Simulation summary

[PBE+D3] PbZnTe2 [No. 115]: average volume per atom = 37.0 Å³ per atom
[GFN1-xTB (tight binding)] CuPt-ordered In0.5Al0.5P [No. 160]: average volume per atom = 23.8 Å³ per atom
[DFT (PBE)] WCu [No. 123]: average volume per atom = 14.1 Å³ per atom
[rev-vdW-DF2] SiWO5 [No. 6], +1% equibiaxial strain in (001): average volume per atom = 13.3 Å³ per atom
[DFT (PBE)] AuGa3 [No. 223]: average volume per atom = 18.8 Å³ per atom
[DFT (PBE)] MgScYO4 [Aem2]: average volume per atom = 12.3 Å³ per atom
[MACE-MPA-0 (machine-learned potential)] beta-WC, -1% equibiaxial strain in (110): average volume per atom = 10.1 Å³ per atom [experiment: unstrained WC (P-6m2): volume 10.38 Å³/atom (300 K, diffraction)]
[PET-MAD-S 1.6 (machine-learned potential)] Y3ScIn4Ga4N12 [No. 156]: average volume per atom = 11.9 Å³ per atom
[rigid-ion Morse (force field)] Sn2GeSiO8 [No. 6], +0.5% equibiaxial strain in (001): average volume per atom = 10.4 Å³ per atom
[PET-MAD-S 1.6 (machine-learned potential)] Ni2Ge [P63/mmc], -2% biaxial strain in the (0001) plane: average volume per atom = 11.2 Å³ per atom
[MACE-MPA-0 (machine-learned potential)] Ga2GeSiO7 [No. 8]: average volume per atom = 11.4 Å³ per atom
[DFT-LDA] ordered Sn0.5Ge0.5Se2 [No. 164]: average volume per atom = 22.9 Å³ per atom